Calculated properties

ZnAl<sub>2</sub>P<sub>2</sub>S (space group Pmn2<sub>1</sub>) by r²SCAN => E<sub>compound</sub> − E<sub>competing</sub> phases 1 meV/atom
BeAl<sub>2</sub>O<sub>4</sub> (space group Fd-3m) by r²SCAN => mean atomic volume 8.1 Å³ per atom; vs expt.: BeAl2O4 (Pnma): volume 8.14 Å³/atom (diffraction)
Co<sub>13</sub>Zn<sub>2</sub>GeN<sub>3</sub> (space group C2/m) by r²SCAN => mean atomic volume 10.4 Å³ per atom
NiRhBi<sub>4</sub> (space group P2<sub>1</sub>/c) by r2SCAN+rVV10 => shear modulus G 30 GPa, E-modulus 80 GPa
Zr<sub>6</sub>RuSn<sub>2</sub> (space group P-62m) by r²SCAN => bulk modulus K 115 GPa
Ba<sub>4</sub>CaLaFe<sub>6</sub>O<sub>16</sub> (space group P4/mmm) by r2SCAN+U => largest atomic magnetic moment 3.88 μB, saturation magnetic polarisation J<sub>s</sub> 0.29 T, energy gain of the FM state over the most stable alternative spin configuration -154 meV per magnetic atom
TiTc<sub>2</sub>Al (space group Fm-3m) by r²SCAN => mean atomic volume 14.3 Å³ per atom
LaZn<sub>3</sub>As<sub>3</sub> (space group P6<sub>3</sub>/mmc) by r²SCAN => mean atomic volume 22.5 Å³ per atom; vs expt.: LaZn3As3 (Pnma): volume 21.41 Å³/atom (296 K, diffraction)
1T-HfTe<sub>2</sub> by r2SCAN+D4 => shear modulus G 19 GPa, E-modulus 45 GPa
BaBiSbO<sub>6</sub> (space group P312) by r²SCAN => shear modulus G 37 GPa, E-modulus 97 GPa
CrSn<sub>6</sub>Ge<sub>6</sub>Te<sub>13</sub> (space group R3) by r²SCAN => shear modulus G 19 GPa, E-modulus 47 GPa
ZnIn<sub>2</sub>GeN<sub>4</sub> (space group P-4) by r²SCAN => E<sub>form</sub> -0.17 eV atom⁻¹
Ag<sub>2</sub>GaAl<sub>2</sub>C (space group P-3m1), (01-15) facet by r²SCAN => surface energy γ 0.91 J/m²
Na<sub>5</sub>TlC<sub>12</sub>(BH<sub>4</sub>)<sub>2</sub> (space group P-3m1) by r2SCAN+rVV10 => mean atomic volume 11.3 Å³ per atom
MgAl<sub>2</sub>Si<sub>2</sub>O<sub>8</sub> (space group Cmce) by HSE => calculated minimum direct band gap 6.80 eV
Li<sub>2</sub>SbAsO<sub>4</sub>F<sub>4</sub> (space group P-1) by r2SCAN+rVV10 => shear modulus G 74 GPa, E-modulus 179 GPa
Na<sub>2</sub>ScHf<sub>2</sub>As<sub>3</sub>S<sub>2</sub> (space group I4/mmm) by r2SCAN+rVV10 => shear modulus G 45 GPa, E-modulus 112 GPa
tetradymite-type Bi2Te2Se (space group R-3m) by rev-vdW-DF2 => density ρ 7.59 g cm⁻³, E<sub>compound</sub> − E<sub>competing</sub> phases -10 meV/atom; vs expt.: density 7.5 g/cm³ (kawazulite)
HfNi<sub>12</sub>Zn<sub>3</sub> (space group Im-3m), (111) facet by r²SCAN (remark: on (111), next to Hf and Ni) => E<sub>a</sub>(N<sub>2</sub>(g) dissociative adsorption, r2SCAN) 0.95 eV, DFT-r2SCAN reaction barrier for N<sub>2</sub> dissociation from the adsorbed molecular precursor 1.82 eV, transition-state (TS) energy for N<sub>2</sub> splitting at the r2SCAN level 0.95 eV, adsorption energy ΔE<sub>ads</sub> of N<sub>2</sub> dissociated into neighboring fragments, calculated with r2SCAN -0.51 eV
ZrTa<sub>3</sub>N<sub>6</sub> (space group P1) by r²SCAN => total magnetic moment per atom 0.00 μB per atom
Hg<sub>2</sub>Ti<sub>3</sub>Ta<sub>2</sub>O<sub>13</sub> (space group C2/c) by r2SCAN+U => mean atomic volume 12.5 Å³ per atom
Na2In2Te3 (space group C2/m), (11-1) surface by r²SCAN => surface energy γ 0.33 J/m²
RuB (space group P-6m2) by r²SCAN => shear modulus G 193 GPa, E-modulus 484 GPa
KInNb<sub>2</sub>B<sub>4</sub>O<sub>12</sub> (space group Pc) by r²SCAN => E<sub>form</sub> -2.56 eV atom⁻¹